Simulation summary

BaCa3Ge4O12 [Pm], -2.4% biaxial strain in the (100) plane | GGA-PBEsol | longest center-to-vertex distance in the Ca coordination polyhedron: 2.651 Å | out-of-plane strain ε⊥ for the (100) orientation: 1.516 %
Na3SbF6 [R3] | HSE06 hybrid DFT | atomic volume: 14.6 Å^3/atom
Ca5Ag4Al [P4/mmm] | PET-OMAD-S (machine-learned potential) | lowest zone-centre optic mode frequency (negative when imaginary): 43.27 1/cm
U2SbN2 [P-3m1] | GGA-PBEsol | atomic volume: 18.0 Å^3/atom; vs experiment: U2SbN2 (I4/mmm): volume 18.70 Å³/atom (diffraction)
NbPt2Se6 [C2/m] | HSE06+D3(BJ) (remark: doubtful: it includes the strain energy of another functional's geometry) | formation energy from the elements: -0.48 eV atom⁻¹
L10 CoPt [P4/mmm], +4.5% biaxial strain in the (001) plane, other dimensions held | DFT-LDA | density of states N(E) averaged over approximately EF ± 0.2 eV: 1.331 states/eV per atom | average Fermi velocity: 3.405 10⁵ m/s | spin polarization P close to the Fermi level: -67.01 % | maximum site-projected spin moment: 1.867 Bohr magnetons | E_MCA (positive: easy axis, negative: easy plane): 0.298 meV per atom | magnetocrystalline anisotropy energy per unit volume (positive values favor an easy axis): 3.471 MJ/m³; vs experiment: CoPt (P4/mmm): ordered moment 1.7 μB (for Co, on a powder); unstrained CoPt (P4/mmm): magnetic anisotropy constant 4.9 MJ/m³
TiNi2Ga [P4/mmm] | PBEsol+DMFT | maximum PM-phase persistent d-shell moment: 0.147 Bohr magnetons | largest instantaneous d-shell magnetic moment: 1.604 Bohr magnetons | QP mass enhancement: 1.282
Ca2RuCuO6 [R3] | HSE06 hybrid DFT (remark: doubtful) | maximum site-projected spin moment: 1.419 Bohr magnetons